ThMnSb2 (P4/nmm) was studied in r²SCAN, where its computed band gap equals 0.0 eV. As measured, CuCl2 (C2/m) has a volume of 21.92 Å³/atom (diffraction). copper chloride (CuCl₂) (P4₂/mnm) was studied in r2SCAN+rVV10, where its volume equals 22 Å³ per atom. intermetallic Fe₂Ir (P4/nmm) was studied in r²SCAN, where its volume equals 13 Å³ per atom. FeZn11Ga2 (C2/m) was studied in PBE, where its volume equals 15 Å³ per atom.